DFT results

Formula	Space group	Case	Method	Remark	Result	expt.
ScZr4Ni5Sn5	R3m	neutral Zr vacancy (site 4 of 4), 45-atom cell, from the pure elements	PBEsol	-	E_f 4.88 eV	-
ordered Ba2Si0.5Ge0.5	R-3m	(11-20) face, 11.1 Å thick film	HSE06	-	theoretical lowest direct band-gap energy E_dir 0.368 eV	-
Ni4PtLa2Sb3	C222	As substituting for Sb (As(Sb)) (5-fold site), 1 out of 9	r2SCAN	-	ΔE_sub -0.63 eV	-
Nb10Ge7	P-31m	(10-11) face, 8.4 Å thick film	PBEsol	-	mean density of states in a window of roughly ±0.2 eV centred on E_F 0.602 states/eV per atom	-
Rh2B	Pnma	(010) face, 7.5 Å thick film	HSE06	-	theoretical energy gap 0.00 eV	-
hexagonal InGaO3	P63/mmc	Gd substituting for In, 1 in 6	r2SCAN	-	ΔE_sub -4.29 eV	-
SnPb4S5	C2/m	neutral Sn-on-Pb antisite defect (Sn(Pb)) (site 1 of 2), periodic cell with 30 atoms	r2SCAN0	-	theoretical largest energy gap near the Fermi level 1.251 eV; theoretical occupied-unoccupied gap 1.251 eV	undoped Pb0.8Sn0.2S (alloy, Pnma): band gap 1.22 eV (295 K, diffuse reflectance)
ScGdO3	P21/m	(001) face, 12.0 Å thick film	PBEsol	-	ionization potential (IP) 5.44 eV	-
Zr5Zn4Ga	P4/mmm	-	PBEsol	-	bulk modulus 114 GPa	-
Zr2Pd9Al	P4/mmm	Sc substituting for Zr, 1 in 4	PBEsol	-	ΔE_sub 0.06 eV	-
Ru5Nb2Ta	Pbam	(100) face, 13.5 Å thick film	LDA	-	mean density of states in a window of roughly ±0.2 eV centred on E_F 0.726 states/eV per atom	-
trigonal GeSb4Te7	-	Ni substituting for Ge (Ni(Ge)), 1 out of 4	HSE06	-	theoretical largest energy gap near the Fermi level 0.588 eV; theoretical occupied-unoccupied gap 0.588 eV; net spin magnetic moment per cell 2 Bohr magnetons; maximum spin magnetic moment on a single atom 1.389 Bohr magnetons	GeSb4Te7 (amorphous): optical gap 0.5 eV (film, optical transmission)
Sn2NiBa	R-3m	(11-20) face, 4.3 Å thick film	r2SCAN	-	WF 3.25 eV	-
Al2CuAgSe4	I-42m	-	PET-OMat-S (machine-learned potential)	-	bulk modulus 59 GPa	-
Ni3PdTiZrHfAs4	P1	Si substituting for As (Si(As)) (5-fold site), 1 out of 12	HSE06	doubtful: it includes the strain energy of another functional's geometry	ΔE_sub 0.77 eV	-
In2AgAu6	-	(100) thin film, roughly 9 Å in thickness, outermost In sites occupied by Cu	PBEsol	-	⟨d_NN⟩ 2.687 angstrom; thickness t measured between outermost atomic centres 6.847 angstrom; substituent–host nearest-neighbor distance in the film 2.575 angstrom	-
Cs2BrClF12	R-3	-	HSE06	-	average volume per atom 18.7 Å³/atom	-
Ru2Ir2Co	Immm	-	mBEEF	-	mean density of states in a window of roughly ±0.4 eV centred on E_F 0.925 states/eV per atom; spin polarisation in the vicinity of the Fermi level -4.66 %; maximum spin magnetic moment on a single atom 1.606 Bohr magnetons	-
Au2LaGe2	I4/mmm	Ni substituting for Au (Ni(Au)), 1 out of 10	HSE06	-	ΔE_sub -0.19 eV	-
NbTa2P3	-	(10-10) thin film, ~10 Å slab cut parallel to {11-20} of the hexagonal parent structure, with Mo occupying the outermost Ta sites	r2SCAN	-	mean density of states in a window of roughly ±0.2 eV centred on E_F 0.596 states/eV per atom	-
Sn2Pt9Sc	P4/mmm	In substituting for Sn (In(Sn)), 1 out of 4	PBEsol	-	mean density of states in a window of roughly ±0.4 eV centred on E_F 0.515 states/eV per atom	-
stannite InZn2CuS4	I-42m	-	r2SCAN	-	ΔE_f -0.82 eV/atom	-
HfMnSb2	P-3m1	-	r2SCAN	-	magnetic moment per atom 0.98 Bohr magnetons per atom	-
Cu3PtAg4	C2/m	-	r2SCAN	-	average distance between Pt and its 12 nearest neighbours 2.769 angstrom; average distance between Ag and its 12 nearest neighbours 2.769 angstrom	-